Simulation summary

Task: estimate the MACE-MPA-0 (machine-learned potential) result for AlLa2LuO6 [R3, no. 146].
Answer: cell volume per atom 14.0 Å^3/atom

Task: estimate the SevenNet-0+D3(BJ) (machine-learned potential) result for ordered Ga0.5Al0.5N [R3m, no. 160] (uniaxially strained by -1.5% along [11-20]).
Answer: cell volume per atom 10.9 Å^3/atom

When BaTiO3 (Pm-3m) is measured, the volume is 12.89 Å³/atom (diffraction).
Task: estimate the DFT (PBE) result for cubic barium metatitanate [Pm-3m, no. 221].
Answer: cell volume per atom 13.1 Å^3/atom

Q: What does LAK give for B2 CdGd?
A: The cell volume per atom is 28.4 Å^3/atom.

In experiments on unstrained ZrO2 (P42/nmc), the volume is 11.16 Å³/atom (diffraction).
Q: What does rigid-ion Morse (force field) give for tetragonal zirconium(IV) oxide (uniaxially strained by +1.5% along [001]) (remark: doubtful: this method may have relaxed the cell to another structure than the given one)?
A: The cell volume per atom is 11.1 Å^3/atom.

Experimentally, unstrained Ag3In (Pm-3m) has a volume of 17.79 Å³/atom (diffraction).
Task: estimate the DFT (PBE) result for α′-Ag3In [Pm-3m, no. 221] (uniaxially strained by +3% along [001]) (remark: doubtful: the k-mesh, or the interpolation on it, may be too coarse).
Answer: cell volume per atom 19.0 Å^3/atom

In the lab, Na2Te (Fm-3m) shows a volume of 32.60 Å³/atom (diffraction).
Q: What does SevenNet-0 (machine-learned potential) give for disodium telluride (Na2Te) [P6_3/mmc, no. 194]?
A: The cell volume per atom is 28.3 Å^3/atom.

Q: What does DFT (LDA) give for ordered Zr0.5Ti0.5O2 [Cmmm, no. 65] (uniaxially strained by +1.5% along [001])?
A: The cell volume per atom is 11.3 Å^3/atom.